Computed values

RPA@r2SCAN predicts that SnGeSiO6 in P312 has a formation energy of -2.23 eV/atom. PBEsol+D3(BJ) gives Zn₂Cd₃HgO₆ in #1 (remark: doubtful: it includes the strain energy of another functional's geometry) an energy of mixing from ZnCd2O3 and ZnHg2O3 in the Cc structure of 0.178 meV/atom. MS1 gives C40 chromium disilicide in #180 (-1.2% uniaxial deformation along [0001]) a volume of 11.6 Å³/atom. When unstrained CrSi2 (P6422) is measured, the volume is 12.02 Å³/atom (diffraction). PBEsol gives MgSc₂O in #160 a lattice constant a of 3.204 Å, a lattice constant c of 22.93 Å, a density of 3.181 g/cm³ and a mean distance to the nearest neighbour of 2.446 Å. AFQMC predicts that CsCl in P63/mmc has a cohesive energy of 3.309 eV/atom. As measured, CsCl (Pm-3m) has a cohesive energy of 649 kJ/mol, or 3.36 eV per atom (enthalpy of atomization). mBEEF predicts that Sr2Cd2SiGe in P4mm has a formation energy of -0.40 eV/atom. r²SCAN gives NiSnGe in #216 an electron-phonon coupling constant λ of 0.351 and an electrons' mean free path at 300 K of 10.37 nm. BEEF-vdW gives LuCuAl in #194 a volume of 18.9 Å³/atom. MACE-MPA-0 (machine-learned potential) predicts that ScZrGe₂As₂ in #99 has a volume of 18.9 Å³/atom. PBEsol gives Sr4SnP in P4/mmm a bulk modulus of 32 GPa. LDA predicts that TaW₃ in #129 has a density of states within about 0.2 eV of the Fermi level of 0.307 states/eV per atom. HSE06 predicts that Hf2Ti2Al3 in P6/mmm has an elastic constant C33 of 207.1 GPa, an elastic constant C44 of 84.49 GPa, a Poisson's ratio (Hill average) of 0.177, a longitudinal speed of sound in a polycrystal of 5.917 km/s, a transverse speed of sound in a polycrystal of 3.708 km/s and an elastic Debye temperature of 464.9 K. LDA predicts that Ag₃C₃N₃Te₂S in #8 has a formation energy of 0.40 eV/atom. PBEsol gives wolframite-type MgMoO4 in P2/c (-3.6% biaxial strain in the (001) plane) a calculated band gap of 2.55 eV. Measurements on MgMoO4 (C2/m) find an optical gap of 4.97 eV (the energy at which the edge's Urbach tails converge, from 100 to 500 K, by optical absorption, on a single crystal). PBEsol predicts that Nb₃Ru₆In₂Ga in #71 has a volume of 15.2 Å³/atom. HSEsol gives LaMo₂C₂ in #139 a calculated band gap of 0.00 eV.